Simulation summary

Formula & Space group & Case & expt. & Functional & Remark & Atomic volume [Å^3/atom] \\
\hline
Rb$_3$BrI$_2$ & P$\bar{3}$m1 & - & - & PBEsol+D3(BJ) & - & 42.6 \\
orthorhombic ferrous disulfide & - & -0.75% biaxial strain in the (001) plane & unstrained FeS2 (Pnnm): volume = 13.61 Å³/atom (diffraction) & WC & - & 13.0 \\
V$_2$TaNbC$_4$ & Pmm2 & - & - & MACE-MPA-0 (machine-learned potential) & - & 10.2 \\
AlBNAs & R3m & -3% biaxial strain in the (11-20) plane & - & PET-OMAD-S (machine-learned potential) & - & 11.8 \\
ordered Sn$_{0.25}$Si$_{0.75}$ & Pmmn & - & - & GFN1-xTB (tight binding) & - & 24.2 \\
CsRbGeCl$_4$ & I4mm & - & - & HISS & - & 33.2 \\
LaGaAl$_3$ & I4mm & - & - & DFT-r2SCAN & - & 20.7 \\
CaCu$_3$B & P4mm & - & - & DFT-r2SCAN & - & 13.8 \\
ordered Sn$_{0.25}$Ge$_{0.75}$O & P1 & +2.25% biaxial strain in the (001) plane & - & rVV10 & - & 18.0 \\
PdSnSeS$_2$ & C2/m & - & - & rVV10 & - & 25.1 \\
Lu4Se3O4 & Amm2 & - & - & DFT-r2SCAN & - & 17.0 \\
CaYCuSe3 & Cmcm & - & - & PET-OMat-S (machine-learned potential) & - & 23.4 \\
Sn$_3$NO$_4$F$_3$ & R3 & - & - & DFT-HSE06 & doubtful: two programs disagree under PBEsol & 18.9 \\
H6MnNa3 & #148 & -1.2% (11-20) biaxial strain & - & CHGNet 0.3.0 (machine-learned potential) & - & 10.4 \\
CsTiO6Cl & P312 & +1.2% biaxial strain in the (0001) plane & - & r²SCAN-L & - & 15.8 \\
dimanganese nitride & P6$_3$/mmc & - & - & HSE12s & - & 8.7 \\
YScCu2Te4 & P2/m & - & - & DFT-HSE06 & - & 27.7 \\
ordered In$_{0.8}$Al$_{0.2}$P & I$\bar{4}$m2 & - & - & DFT-r2SCAN & - & 24.6 \\
CV$_2$ & P$\bar{3}$m1 & +2.4% uniaxial strain along [11-20] & unstrained CV2 (Pbcn): volume = 10.99 Å³/atom (diffraction) & DFT (LDA) & - & 10.3 \\
W$_2$Ti$_2$Si$_3$Ge & Pm & - & - & DFT-r2SCAN & - & 15.1 \\
ordered InSe$_{0.75}$S$_{0.25}$ & R3m & at 0.5 GPa & - & rVV10 & - & 29.3 \\
Zr$_2$MoWGe$_4$Si$_4$ & C222 & - & - & DFT-PBEsol & - & 15.5 \\
Rb2KAt3 & P-3m1 & - & - & PET-MAD-S 1.6 (machine-learned potential) & - & 54.8 \\
In2SnPb & I-4m2 & - & - & SOGGA & - & 26.6 \\
In$_5$SnSb$_3$Te & P1 & -3.6% uniaxial strain along [010] & - & PET-OMat-S (machine-learned potential) & - & 36.6 \\
SrPbHf2S4O2 & Imm2 & - & - & DFT-PBEsol & - & 20.2 \\
lead hafnium oxide & R3m & at 15 GPa & PbHfO3 (Pbam) at ambient pressure: volume = 14.12 Å³/atom (diffraction) & DFT (LDA) & - & 12.6 \\
Ge4SSeTe2 & R3m & at 6 GPa & - & DFT-r2SCAN & - & 22.0 \\
ordered GaP$_{0.75}$As$_{0.25}$ & Amm2 & - & - & optPBE-vdW & - & 21.8 \\
Sr2LaAl9 & R-3m & - & - & DFT (LDA) & - & 20.7 \\
BeCd$_3$Te$_4$ & R3m & - & - & DFT-PBEsol & - & 31.1 \\
SnHf2SiO8 & P2/m & - & - & vdW-DF3-opt2 & - & 11.4 \\